formula	symmetry	case	functional	remark	result	lab value
RbAl₂F₇	P4/mmm, no. 123	-	r2SCAN meta-GGA	-	total magnetic moment per atom 0.00 μB per atom	-
CsLiMn₂As₂	P4/nmm, no. 129	element: Mn	r2SCAN+U+V	-	average linear-response Hubbard U (r2SCAN) 4.95 eV; average metal–ligand intersite Hubbard V from linear response (r2SCAN) 0.16 eV	-
Na₄P₂S₆	C2/m, no. 12	-	r2SCANh	-	calculated minimum direct energy gap 4.03 eV; density 2.11 g/cm³	-
BaNdFe₂O₅	P4/mmm, no. 123	-	r2SCAN+U	4f levels left out	calculated minimum direct energy gap 1.00 eV	-
BaCa₂Lu₂O₆	Cmcm, no. 63	-	r2SCAN meta-GGA	-	density 6.84 g/cm³; energy above the convex hull of competing phases 30 meV per atom; cohesive energy of the solid 6.32 eV per atom	-
Sr2CaCd	P-4m2	-	r2SCAN meta-GGA	-	density 3.29 g/cm³; cohesive energy of the solid 1.85 eV per atom	-
CsMoF₄	P1, no. 1	-	r2SCAN meta-GGA	-	density 4.02 g/cm³; energy above the convex hull of competing phases 50 meV per atom; cohesive energy of the solid 4.41 eV per atom	-
HfNi₃Au₂	Cc, no. 9	without spin polarization	r2SCAN meta-GGA	-	shear modulus 79 GPa; tensile modulus 209 GPa	-
PbO	P4/nmm, no. 129	-	rev-vdW-DF2	-	calculated energy gap 1.36 eV	band gap = 1.9 eV (tetragonal alpha-PbO, optical measurement)
scheelite-type RbIO₄	-	-	r2SCAN meta-GGA	-	total magnetic moment per atom 0.00 μB per atom	-
Mn₃CoGe	P2₁3, no. 198	-	r2SCAN meta-GGA	-	atomic volume 13.2 Å3/atom	-
Ca₂Fe₃O₈	C2, no. 5	-	r2SCAN+U	-	largest site-resolved magnetic moment 3.91 μB; μ0M 0.00 T; magnetic energy difference ΔE = E_other − EFM (lowest-energy other order) -26 meV per magnetic atom	-
NaNiPO₄·H₂O	Pmn2₁, no. 31	-	r2SCAN+U+rVV10	-	calculated minimum direct energy gap 4.37 eV	-
Hg₂PtI₆	P1̄, no. 2	gap: HSE06, wavelength: 589, thickness: 500	r2SCAN meta-GGA	-	calculated Kane energy parameter of the lowest vertical band-to-band transition 0.27 eV	-
Hf₂NiAs₂	P6₃/mmc, no. 194	-	r2SCAN meta-GGA	-	formation energy per atom -0.97 eV per atom	-
CeCo₂B₂N	I4/mmm, no. 139	-	DFT (PBE)	-	calculated energy gap 0.00 eV	-
LaIr3Si2	P6/mmm	-	DFT (PBE)	-	total magnetic moment per atom 0.00 μB per atom	-
LiMgFeF₆	P4₂nm, no. 102	element: Li	r2SCAN+U	-	calculated band gap after complete Li removal 0.76 eV	-
BaNi₃O₆	Cmcm, no. 63	-	r2SCAN+U	-	formation energy per atom -1.41 eV per atom	-
orthorhombic LiInSe₂	-	-	HSE06 hybrid DFT	-	calculated energy gap 2.66 eV	band gap = 2.86 eV (orthorhombic, direct)
AgMoO₂F₄	C2/m, no. 12	-	r2SCAN+U	-	largest site-resolved magnetic moment 0.57 μB; μ0M 0.00 T	-
Li₅Fe₃O₈	F222, no. 22	gap: HSE06, wavelength: 589, thickness: 500	an independent-particle absorption spectrum (r2SCAN+U, shifted to HSE06's gap)	-	calculated optical absorption edge minus bandgap 0.12 eV; refractive index at 589 nm 2.96; Δn at 589 nm 0.304	-
Ca₂Pd₂Zn	Immm, no. 71	-	DFT (PBE)	metallic, and in good metals electrons carry most of the heat	κe at 300 K (Wiedemann–Franz, r2SCAN) 80.00 W/mK; Debye sound velocity 2.48 km s⁻¹; max. P-wave velocity VP over all directions 4.77 km s⁻¹; lowest elastic wave velocity along any direction 1.87 km s⁻¹; polycrystalline acoustic impedance 23.2 MRayl; Cahill's glass limit of the phonon thermal conductivity at 300 K 0.59 W/mK	-
chalcopyrite Ga₂AsP	I4̄2d, no. 122	-	HSE06 hybrid DFT	-	calculated minimum direct energy gap 2.06 eV	GaP0.5As0.5 (alloy, F-43m): smallest direct gap = 2.04 eV (polycrystal, 1e+17 carriers per cm³, 300 K, electroreflectance)